Computed values

[r2SCAN] BaPdSi in P213, r2SCAN structure: Fermi velocity averaged over the Fermi surface = 4.73 ×10⁵ m/s
[r2SCAN ΔSCF on r2SCAN+rVV10 geometries] clean NiAl(110) slab, surface Ni atom (bonded to 6 Al and 4 Ni, and to O of the adsorbate; 0.2 Å below the adsorbate-free surface's top heavy atom; one of 2 alike) beside reacted H2O2 (split into 2 × OH (on Al and Ni)), areal coverage of 1.08 per square nanometer (remark: its lab check passed, but had no case like this; other products may be lower): Fermi-referenced Ni 2p3/2 XPS binding energy calibrated to a single measured peak = 852.34 eV, Ni 2p3/2 chemical shift referenced to the substrate's own Ni 2p3/2 line = -0.54 eV, ΔBE_initial(Ni 2p3/2) vs. substrate peak = -0.31 eV, final-state (screening) contribution to the Ni 2p3/2 binding energy shift from the substrate line = -0.23 eV
[r2SCAN + T-matrix and Boltzmann transport] cubic magnesium monoxide (MgO) in Fm-3m, No. 225, Rh_Mg defect, defect charge +1, carrier-phonon scattering not included (remark: this method missed its lab check on dopants that give free carriers; the defect's scattering is probably a little low): kL (300 K, defect conc. 1e17 cm⁻³) = 53.8 W m⁻¹ K⁻¹, κph (T = 300 K, n_def = 1 × 10¹⁸ cm⁻³) = 53.6 W m⁻¹ K⁻¹, phonon contribution to the thermal conductivity at 300 K with 1 × 10¹⁹ defects per cm³ = 51.8 W m⁻¹ K⁻¹, lattice thermal conductivity κL (300 K, 1e20 defects/cm³) = 41.7 W m⁻¹ K⁻¹, lattice thermal conductivity at 300 K for a defect concentration of 1 × 10²¹ cm⁻³ = 20.7 W m⁻¹ K⁻¹
[harmonic transition-state theory on rev-vdW-DF2] the reaction Al(CH3)2Cl* + IrF6* → Al(CH3)2ClF* + IrF5* on Al/Ir-terminated IrAl(110) (remark: this method missed its lab check on barriers; further bonds break past the saddle): log10 of the site-normalized backward rate constant in s⁻¹ at unit coverages, 300 °C = -10.8
[r2SCAN] tetragonal Pt5GaP in P4/mmm, No. 123 (remark: the lattice has imaginary phonons at 295 K in one or more functionals): unit-cell parameter a = 3.913 Å, cell parameter along the c axis = 6.889 Å [measured: a = 3.9, c = 6.856 Å (tetragonal 1-5-1 layered structure, 300 K, synchrotron powder XRD)]
[r2SCAN+rVV10//rev-vdW-DF2] monoclinic molybdenum(IV) oxide (remark: not checked against measurements): harmonic formation free energy at 200 °C relative to solid Mo and gaseous O2 at 1 bar = -1.843 eV atom⁻¹, harmonic formation free energy at 300 °C relative to solid Mo and gaseous O2 at 1 bar = -1.780 eV atom⁻¹, harmonic formation free energy at 400 °C relative to solid Mo and gaseous O2 at 1 bar = -1.717 eV atom⁻¹
[LDA] HfO2:(Ga,Nb) in the polar Pca2₁ phase, on 12.5% and 12.5% of cation sites respectively, no applied stress, one quasirandom Hf24Ga4Nb4O64 supercell, single-domain homogeneous reversal by way of the T phase (P4_2/nmc) (remark: the same calculation in r2SCAN+rVV10 missed its lab check; the tetragonal structure is distorted; real films switch at far lower fields): intrinsic coercive field from the maximum slope of the switching path, forward = 9.3 MV/cm, intrinsic coercive field from the maximum slope of the switching path, backward = 14.2 MV/cm
[rev-vdW-DF2 on r2SCAN+rVV10 geometries] amorphous InGaZnO4 network, reaction Ga-O + H2 → Ga-H + H-O of one molecule with one Ga-O bond, at one 2.11 Å bond picked as typical, with the attacked Ga bonded to 5 O, and the leaving O to 1 Zn, 2 In and 1 Ga at angles of 98°, 110° and 139° to the bond (remark: barely checked against measurements; a learned potential made the glass; other bonds change too; probably about 0.2 eV too low, to judge by coupled cluster on molecules; the search is unsure in glasses with a metal; reducing the cations instead may be far more favourable): transition-state energy relative to the gas-phase molecule and pristine glass = 2.20 eV, E_act with respect to the molecule's most favorable state next to the bond = 1.76 eV